Task: estimate the DFT-r2SCAN result for Zn2Sc3InO8 [R-3m].
Answer: min. optical phonon freq. at Γ (imag. as negative) 96.73 1/cm, average ε∞ 4.123, mean long-wavelength refractive index 2.030 and optical anisotropy Δn (ne − no) -0.014

Q: What does DFT-PBEsol give for InMoO₄F [No. 12]?
A: The min. optical phonon freq. at Γ (imag. as negative) is 23.15 1/cm, the average ε∞ is 3.032 and the mean long-wavelength refractive index is 1.741.

Task: estimate the DFT-r2SCAN result for W3VCN [Imm2].
Answer: min. optical phonon freq. at Γ (imag. as negative) 115.6 1/cm

Task: estimate the DFT-r2SCAN result for Ag4TeSe5 [I4/m].
Answer: min. optical phonon freq. at Γ (imag. as negative) 55.87 1/cm

Q: What does DFT-r2SCAN give for ZrTi₅O₃ [No. 157]?
A: The min. optical phonon freq. at Γ (imag. as negative) is 156.3 1/cm.

Q: What does DFT-r2SCAN give for YPb₂SbO₆ [No. 12] (+3% shear strain between [001] and [010])?
A: The min. optical phonon freq. at Γ (imag. as negative) is -45.88 1/cm.

Task: estimate the DFT-r2SCAN result for RbNaMg₂As₂ [No. 99].
Answer: min. optical phonon freq. at Γ (imag. as negative) 74.93 1/cm, average ε∞ 6.293 and mean long-wavelength refractive index 2.509

Task: estimate the PET-MAD-S 1.6+D3(BJ) (machine-learned potential) result for Mo₂W₂Se₇S [No. 8].
Answer: min. optical phonon freq. at Γ (imag. as negative) 18.75 1/cm

Q: What does DFT-HSE06 give for CdHe2HfF6 [Fm-3m] (on the lattice of CdHe2TiF6)?
A: The min. optical phonon freq. at Γ (imag. as negative) is -96.92 1/cm.

Q: What does DFT-r2SCAN give for Al₃NPAs [No. 44] (+1% uniaxial strain along [010])?
A: The min. optical phonon freq. at Γ (imag. as negative) is 113.2 1/cm, the mean κ_lat (T = 300 K) is 24.07 W/(m K) and the average κL at room temperature (isotopically pure) is 24.07 W/(m K).

Q: What does PET-MAD-S 1.6 (machine-learned potential) give for AgTl₂AsTe₂ [No. 119]?
A: The min. optical phonon freq. at Γ (imag. as negative) is 22.05 1/cm.

Task: estimate the DFT-PBEsol result for Y2O2Se [P-3m1].
Answer: min. optical phonon freq. at Γ (imag. as negative) 138.8 1/cm, mean κ_lat (T = 300 K) 15.06 W/(m K), 300 K lattice thermal conductivity (LTC) transverse to the c axis 15.65 W/(m K), lattice thermal conductivity parallel to c (300 K) 13.88 W/(m K) and average κL at room temperature (isotopically pure) 15.69 W/(m K)

Q: What does DFT-PBEsol give for CoCu5 [P4/mmm] (+2.25% uniaxial strain along [001])?
A: The min. optical phonon freq. at Γ (imag. as negative) is 86.21 1/cm.

Task: estimate the DFT-r2SCAN result for Sn2TiO4 [P42/mbc].
Answer: min. optical phonon freq. at Γ (imag. as negative) 41.00 1/cm

Task: estimate the DFT-r2SCAN result for AgIn3Sb2Te2 [P-4m2].
Answer: min. optical phonon freq. at Γ (imag. as negative) 28.77 1/cm

Task: estimate the DFT-HSE06 result for CoNiCuAl₂ [No. 156] (+3% shear strain between [0001] and [1-100]).
Answer: min. optical phonon freq. at Γ (imag. as negative) 158.8 1/cm

Task: estimate the DFT-r2SCAN result for Cr₂AlB [No. 194].
Answer: min. optical phonon freq. at Γ (imag. as negative) 118.9 1/cm

Q: What does DFT-PBEsol give for MgF₂ [No. 205] (at 8 GPa)?
A: The min. optical phonon freq. at Γ (imag. as negative) is 109.4 1/cm, the mean κ_lat (T = 300 K) is 12.15 W/(m K) and the average κL at room temperature (isotopically pure) is 12.27 W/(m K).
Experiment gives MgF2 (P42/mnm) at ambient pressure a thermal conductivity of 0.151 W/(cm K) (293 K).

Q: What does DFT-PBEsol give for Ba₂SrO₃ [No. 71] (+3% uniaxial strain along [010], other dimensions held)?
A: The min. optical phonon freq. at Γ (imag. as negative) is -78.54 1/cm, the average ε∞ is 4.158 and the mean long-wavelength refractive index is 2.039.

Q: What does DFT-PBEsol give for Al3GaS4Te2 [Cm]?
A: The min. optical phonon freq. at Γ (imag. as negative) is 30.54 1/cm.

Task: estimate the DFT-r2SCAN result for La₃Bi₆SbAs₂ [No. 12] (-0.5% biaxial strain in the (010) plane).
Answer: min. optical phonon freq. at Γ (imag. as negative) 18.36 1/cm

Task: estimate the PET-OMat-S (machine-learned potential) result for WRh₄ [No. 87] (on the lattice of CrRh4).
Answer: min. optical phonon freq. at Γ (imag. as negative) 150.4 1/cm

Task: estimate the DFT-r2SCAN result for Cd4S3Se [Cm].
Answer: min. optical phonon freq. at Γ (imag. as negative) 38.07 1/cm, average ε∞ 5.646 and mean long-wavelength refractive index 2.376
In experiments on CdSe0.25S0.75 (alloy, P63mc), the refractive index is 2.32 (film, transmission).

Q: What does r2SCAN+rVV10 give for MgPbS₂ [No. 186]?
A: The min. optical phonon freq. at Γ (imag. as negative) is 21.26 1/cm.